Simulation summary

Crystal & Space group & Case & Functional & Remark & Result & lab value \\
\hline
B2 CoAl & - & +4.5% [001]/[110] shear strain & PET-OMat-S (machine-learned potential) & without LO-TO splitting & top optical phonon 360 cm-1 & - \\
Nb7Pt & P4/mmm & - & GFN1-xTB (tight binding) & - & lowest optical phonon at the zone centre (negative if imaginary) 32.82 cm⁻¹ & - \\
Cd3Zn3S2Te4 & P3m1 & - & hybrid DFT (HSE06) & - & lattice constant a 4.322 Å; lattice constant c 21.41 Å; density 5.314 g/cm³; mean distance to the nearest neighbour 2.590 Å; shortest distance from Cd to its first shell of neighbours 2.532 Å; longest distance from Cd to its first shell of neighbours 2.839 Å & - \\
CaSiN$_{2}$ & I$\bar{4}$2d, #122 & 15 GPa & DFT (PBEsol) & - & static permittivity 12.1 & - \\
LaIr & P6$_{3}$/mmc, #194 & - & DFT (r2SCAN) & - & volume 25.1 Å³/atom & - \\
Rb$_{2}$ZnGeTe$_{4}$ & I$\bar{4}$2m, #121 & - & DFT (LDA) & - & bulk modulus 24 GPa & - \\
InB$_{3}$As$_{4}$ & Cm, #8 & - & hybrid DFT (HSE06) & - & volume 16.8 Å³/atom & - \\
SrIn$_{2}$O$_{4}$ & Fd$\bar{3}$m, #227 & - & DFT (r2SCAN) & - & lattice constant a 9.470 Å; density 5.963 g/cm³; mean distance to the nearest neighbour 2.229 Å & - \\
PbB$_{2}$HfSe$_{6}$ & R$\bar{3}$, #148 & - & DFT (PBEsol) & - & lowest optical phonon at the zone centre (negative if imaginary) 22.41 cm⁻¹ & - \\
BaSrTe2 & P4/mmm & at 2 GPa & DFT (r2SCAN) & without LO-TO splitting & top optical phonon 132 cm-1 & - \\
LiCaBN$_{2}$ & I$\bar{4}$m2, #119 & - & RPA@r²SCAN & - & energy of formation -1.02 eV/atom & - \\
ZnSnPAs & R3m, #160 & - & r²SCAN+D3(BJ)-ATM & doubtful: the gap is so narrow that the bands may be inverted & mean electron mass 0.06 m_e & - \\
ordered ScZrSi$_{0.5}$Ge$_{1.5}$As$_{2}$ & Fmm2, #42 & - & HSE12s & - & density of states within about 0.4 eV of the Fermi level 0.425 states/eV per atom; energy of mixing from ScZrGe2As2 and ScZrSi2As2 in the P4mm structure 2.934 meV/atom & - \\
BeCd5Se2Te4 & P3m1 & - & PET-OMat-S (machine-learned potential) & - & lowest optical phonon at the zone centre (negative if imaginary) 20.91 cm⁻¹; mean lattice thermal conductivity at 300 K 2.412 W/(m K); lattice thermal conductivity across the c axis at 300 K 2.450 W/(m K); lattice thermal conductivity along the c axis at 300 K 2.335 W/(m K); mean lattice thermal conductivity at 300 K with a single isotope of each element 2.446 W/(m K) & - \\
rock-salt SnTe & Fm$\bar{3}$m, #225 & uniaxial strain ε = +1% along [110] & BLYP & - & computed smallest direct gap 0.401 eV & unstrained SnTe (NaCl type, Fm-3m): band gap = 0.3 eV \\
ordered Si$_{0.5}$Ge$_{0.5}$O$_{2}$ & C2/c, #15 & - & PBEsol+D3(BJ) & doubtful: it includes the strain energy of another functional's geometry & energy of mixing from SiO2 and GeO2 in the C2/c structure 20.49 meV/atom & - \\
Ba$_{2}$FeO$_{2}$F$_{2}$ & I4/mmm, #139 & lattice parameters set to Sr$_{2}$FeO$_{2}$F$_{2}$ values & r²SCAN+rVV10 & - & net moment 0.53 μB/atom & - \\
In$_{2}$AlGa$_{3}$P$_{6}$ & P1, #1 & - & PET-OMAD-S (machine-learned potential) & - & longitudinal speed of sound in a polycrystal 5.464 km/s; transverse speed of sound in a polycrystal 2.998 km/s; elastic Debye temperature 356.2 K & - \\
Ca$_{2}$ZnWO$_{6}$ & I4/m, #87 & - & HISS+SOC & without LO-TO splitting & top optical phonon 914 cm-1 & - \\
RbBaHgAs & F-43m & - & r²SCAN+D3(BJ) & - & computed band gap 0.88 eV & - \\
HfPtNiZn & F$\bar{4}$3m, #216 & (111) plane strained biaxially by +2%, remaining dimensions unchanged & DFT (r2SCAN) & - & mean distance to the nearest neighbour 2.677 Å; shortest distance from Ni to its first shell of neighbours 2.650 Å; longest distance from Ni to its first shell of neighbours 2.757 Å & - \\
YNbO$_{4}$ & P2/c, #13 & 2.5 GPa & rev-vdW-DF2 & - & volume 12.1 Å³/atom & YNbO4 (C2/c) at ambient pressure: volume = 12.36 Å³/atom (diffraction) \\
V$_{2}$AlC MAX phase & P6$_{3}$/mmc, #194 & - & PBEsol+DMFT & - & largest lasting moment of a d shell in the paramagnet 0.156 μB; largest instantaneous moment of a d shell 1.789 μB; mass enhancement of the quasiparticles 1.217 & - \\
HfTiNbCu & P4mm, #99 & - & DFT (r2SCAN) & - & resistivity times mean free path, ρλ (in the basal plane) 6.554 10⁻¹⁶ Ω m²; resistivity times mean free path, ρλ (along c) 12.31 10⁻¹⁶ Ω m² & - \\